Calculated properties

r2SCAN+U run on CuFe2O10P2 in P2_1/c finished: heat of formation = -1.77 eV atom⁻¹
DFT (r2SCAN) run on thallium strontium vanadium oxide (TlSrVO4) in P2_12_12_1 finished: maximum thickness-shear electromechanical coupling coefficient k² = 0.3 %, largest thin-film piezoelectric coefficient e_31,f = 0.18 C/m2, energy harvesting figure of merit in the optimum orientation = 0.2 GPa
r2SCAN + SOC run on In2STe2 in C2/m, electron carriers finished: 300 K Seebeck coefficient when doped to 1e+18 carriers per cubic centimeter = -446 μV K⁻¹, 300 K Seebeck coefficient when doped to 1e+19 carriers per cubic centimeter = -254 μV K⁻¹, 300 K Seebeck coefficient when doped to 1e+20 carriers per cubic centimeter = -108 μV K⁻¹, 300 K Seebeck coefficient when doped to 1e+21 carriers per cubic centimeter = -42 μV K⁻¹
DFT (r2SCAN) run on V6O13 in Fmmm finished: volume per atom = 11.3 Å3/atom [measured: V6O13 (Pc): volume = 11.54 Å³/atom (95 K, diffraction)]
DFT (r2SCAN) run on SrDy2Al2O7 in I4/mmm finished: volume per atom = 11.0 Å3/atom
r2SCAN + SOC run on CdZn7Se8 in F-43m, holes finished: 300 K Seebeck coefficient when doped to 1e+18 carriers per cubic centimeter = 510 μV K⁻¹, 300 K Seebeck coefficient when doped to 1e+19 carriers per cubic centimeter = 314 μV K⁻¹, 300 K Seebeck coefficient when doped to 1e+20 carriers per cubic centimeter = 139 μV K⁻¹, 300 K Seebeck coefficient when doped to 1e+21 carriers per cubic centimeter = 48 μV K⁻¹
DFT (r2SCAN) run on AgSSe2SrY in Cmcm, temperature: 300 K finished: median mean free path Λ of thermal energy carriers = 15 nm, median velocity of the phonons responsible for heat conduction = 2.0 km s⁻¹, median relaxation time τ of the heat carriers = 7.7 ps
DFT-PBEsol run on GdRh2B2C in I4/mmm finished: room-temperature resistivity = 18.0 μΩ-cm
HSE06 + SOC run on Y2C3 in I-43d finished: intrinsic electron or hole concentration at 300 K = 3.2e+20 cm⁻³, intrinsic electron or hole concentration at 600 K = 5.1e+20 cm⁻³, intrinsic electron or hole concentration at 900 K = 7.4e+20 cm⁻³
r2SCAN+rVV10 and HSE06 run on Co(CH4N2S)2(SCN)2 in P-1 finished: ν of the strongest IR band = 3383 cm^-1, intensity of the strongest IR band = 4201 km/mol, IR intensity summed over all modes = 17348 km/mol, highest polar LO phonon frequency = 3553 cm^-1
r2SCAN + SOC run on NaNdSe2 in R-3m, electrons finished: 900 K Seebeck coefficient when doped to 1e+18 carriers per cubic centimeter = -668 μV K⁻¹, 900 K Seebeck coefficient when doped to 1e+19 carriers per cubic centimeter = -470 μV K⁻¹, 900 K Seebeck coefficient when doped to 1e+20 carriers per cubic centimeter = -276 μV K⁻¹, 900 K Seebeck coefficient when doped to 1e+21 carriers per cubic centimeter = -112 μV K⁻¹
HSE06 + SOC run on FLaSe in P-6m2, electron carriers finished: 600 K Seebeck coefficient when doped to 1e+18 carriers per cubic centimeter = -450 μV K⁻¹, 600 K Seebeck coefficient when doped to 1e+19 carriers per cubic centimeter = -257 μV K⁻¹, 600 K Seebeck coefficient when doped to 1e+20 carriers per cubic centimeter = -97 μV K⁻¹
HSE06 + SOC run on BaAg2GeS4 in I-42m, electrons finished: 900 K Seebeck coefficient when doped to 1e+18 carriers per cubic centimeter = -457 μV K⁻¹, 900 K Seebeck coefficient when doped to 1e+19 carriers per cubic centimeter = -264 μV K⁻¹, 900 K Seebeck coefficient when doped to 1e+20 carriers per cubic centimeter = -108 μV K⁻¹
DFT (r2SCAN) run on Y3CuSiS7 in P63 (remark: signs depend on the cell's orientation) finished: piezoelectric charge coefficient d14 = -1.9 pC/N, piezoelectric charge coefficient d15 = -6.9 pC/N, piezoelectric charge coefficient d31 = -11.8 pC/N, piezoelectric charge coefficient d33 = 30.7 pC/N
r2SCAN+rVV10 run on magnesium cadmium telluride (MgCdTe2) in Pmn2_1 finished: phonon contribution to the Helmholtz free energy (T = 50 K) = 22 meV/atom, phonon contribution to the Helmholtz free energy (T = 100 K) = 15 meV/atom, phonon contribution to the Helmholtz free energy (T = 200 K) = -13 meV/atom, phonon contribution to the Helmholtz free energy (T = 298 K) = -52 meV/atom, phonon contribution to the Helmholtz free energy (T = 600 K) = -216 meV/atom, phonon contribution to the Helmholtz free energy (T = 1000 K) = -494 meV/atom
r2SCAN+rVV10 run on In7AlSb8 in F-43m, at 600 K finished: median mean free path Λ of thermal energy carriers = 100 nm, median velocity of the phonons responsible for heat conduction = 1.9 km s⁻¹, median relaxation time τ of the heat carriers = 65 ps